With r2SCAN+D4, we obtain for GdFeO3 in Pnma (remark: the highest of several in any direction; with HSE06's ε∞) a LO phonon at Γ of 671 cm⁻¹.
Measurements on LuFe2O4 (R-3m) find a net moment of 0.414 μB/atom (a saturated moment, from the magnetisation). With LAK, we obtain for LuFe₂O₄ in R3̄m, no. 166 (remark: in its own antiferromagnetic order) a net magnetic moment of 0.00 μB per atom.
Calculations on Heusler Rh₂CuSn with PBE+D3 yield a formation energy of -0.37 eV per atom.
When UB2 (P6/mmm) is measured, the volume is 11.28 Å³/atom (diffraction). Calculations on AlB2-type uranium diboride with rVV10 yield a volume of 11.3 Å³ per atom.